Task: estimate the r2SCAN meta-GGA result for GaCuOS (space group P21/c, monoclinic).
Answer: formation energy from the elements -1.07 eV/atom

Q: What does r2SCAN+U give for BaMn3P3O12 (space group Imma, orthorhombic)?
A: The formation energy from the elements is -2.61 eV/atom.

Q: What does r2SCAN+rVV10 give for aluminum monotelluride (space group P63/mmc, hexagonal)?
A: The formation energy from the elements is -0.44 eV/atom.

Task: estimate the r2SCAN meta-GGA result for GaCu2Ba2F12 (space group P-1, triclinic).
Answer: formation energy from the elements -2.95 eV/atom

Q: What does r2SCAN meta-GGA give for GaCuLa2S5 (space group Cmc21, orthorhombic)?
A: The formation energy from the elements is -1.67 eV/atom.

Q: What does r2SCAN meta-GGA give for LaNbO6Te (space group P-1, triclinic)?
A: The formation energy from the elements is -2.65 eV/atom.

Q: What does r2SCAN+U give for CoZnF4 (space group P21/c, monoclinic)?
A: The formation energy from the elements is -2.48 eV/atom.

Q: What does r2SCAN+rVV10 give for magnesium hexafluoroarsenate (space group P-1, triclinic)?
A: The formation energy from the elements is -2.63 eV/atom.

Q: What does r2SCAN meta-GGA give for KNpO11N3 (space group C2/c, monoclinic)?
A: The formation energy from the elements is -1.22 eV/atom.

Task: estimate the r2SCAN+U+rVV10 result for molysite (FeCl3) (space group R-3).
Answer: formation energy from the elements -1.05 eV/atom
When it is measured, the formation enthalpy is -403.34 kJ/mol (298 K).

Q: What does r2SCAN meta-GGA give for PbPa2O6 (space group P-3m1)?
A: The formation energy from the elements is -3.32 eV/atom.

Q: What does r2SCAN meta-GGA give for Ho3ScO6 (space group R-3)?
A: The formation energy from the elements is -3.93 eV/atom.

Task: estimate the r2SCAN+U result for VSiF6 (space group R-3, rhombohedral).
Answer: formation energy from the elements -3.29 eV/atom

Task: estimate the r2SCAN meta-GGA result for In3CuP2S2 (space group P-4m2, tetragonal).
Answer: formation energy from the elements -0.49 eV/atom

Task: estimate the r2SCAN+rVV10 result for cesium silver bismuth chloride double perovskite.
Answer: formation energy from the elements -1.65 eV/atom

Q: What does r2SCAN meta-GGA give for Be4Te3Se (space group P-4m2, tetragonal)?
A: The formation energy from the elements is -0.56 eV/atom.

Q: What does r2SCAN+rVV10 give for TlCuSeO5H (space group P21/m, monoclinic)?
A: The formation energy from the elements is -0.90 eV/atom.

Task: estimate the r2SCAN meta-GGA result for scandium carbodiimide (space group R-3c, rhombohedral).
Answer: formation energy from the elements -0.86 eV/atom

Task: estimate the r2SCAN meta-GGA result for NaMgAs (space group P4/nmm).
Answer: formation energy from the elements -0.79 eV/atom

Task: estimate the r2SCAN meta-GGA result for WSiO5 (space group C2/c, monoclinic).
Answer: formation energy from the elements -2.55 eV/atom

Q: What does r2SCAN meta-GGA give for In2Au (space group Fm-3m, cubic)?
A: The formation energy from the elements is -0.31 eV/atom.
In experiments on it, the formation enthalpy is -18 kcal/mol (298.15 K).

Task: estimate the r2SCAN+rVV10 result for ThBa2S6 (space group P42/nmc, tetragonal).
Answer: formation energy from the elements -1.95 eV/atom

Task: estimate the r2SCAN+rVV10 result for Ta3SBr7 (space group Cm, monoclinic).
Answer: formation energy from the elements -1.09 eV/atom

Task: estimate the r2SCAN meta-GGA result for Sc2O5Se (space group P21/c, monoclinic).
Answer: formation energy from the elements -2.75 eV/atom

Task: estimate the r2SCAN+U result for SrFePO4F2 (space group P21/c, monoclinic).
Answer: formation energy from the elements -2.90 eV/atom

Q: What does r2SCAN+rVV10 give for GaCd2AgSe4 (space group I-42m, tetragonal)?
A: The formation energy from the elements is -0.62 eV/atom.

Q: What does r2SCAN meta-GGA give for beta-lithium phosphate?
A: The formation energy from the elements is -2.59 eV/atom.
Measurements on it find a formation enthalpy of -2096 kJ/mol, or -2.715 eV/atom (powder, 298.15 K, evaluated thermochemical data).

Q: What does r2SCAN meta-GGA give for Cr2SrRb2O8 (space group R-3m, rhombohedral)?
A: The formation energy from the elements is -2.34 eV/atom.

Task: estimate the r2SCAN+rVV10 result for BaAu2SiTe4 (space group I222).
Answer: formation energy from the elements -0.58 eV/atom

Task: estimate the r2SCAN meta-GGA result for potassium dititanate (space group C2/m, monoclinic).
Answer: formation energy from the elements -2.91 eV/atom

Q: What does r2SCAN meta-GGA give for BiGdO3 (space group R-3, rhombohedral)?
A: The formation energy from the elements is -2.45 eV/atom.

Task: estimate the r2SCAN meta-GGA result for lutetium niobate (space group P2/c, monoclinic).
Answer: formation energy from the elements -3.42 eV/atom